formula  space group  theory  volume [Å^3/atom]  observed
NiAs-type VP  P6_3/mmc  PBEsol  13.0  volume = 13.62 Å³/atom (diffraction)
YAl3N4  Cm  MACE-MPA-0 (machine-learned potential)  12.5  -
Ca4SnPbO8  P2/m  PBE+D3  13.8  -
CuInSSe  P3m1  PBEsol  22.6  -
La3TiO6  P-62m  WC  20.1  -
MoSSe  P-3m1  PBE+D3(BJ)  18.4  -
FeCoB  Ima2  PBEsol  8.5  -
Cd2SSe  R3m  Stillinger-Weber (force field)  26.2  -
YSc3Al2N6  Pm  PET-MAD-S 1.6 (machine-learned potential)  11.6  -
PdNiSi2  P4mm  PBEsol  12.7  -
2H-WTe2  P63/mmc  rev-vdW-DF2  25.6  -
Pt  -  PBEsol  15.0  volume = 15.08 Å³/atom (diffraction)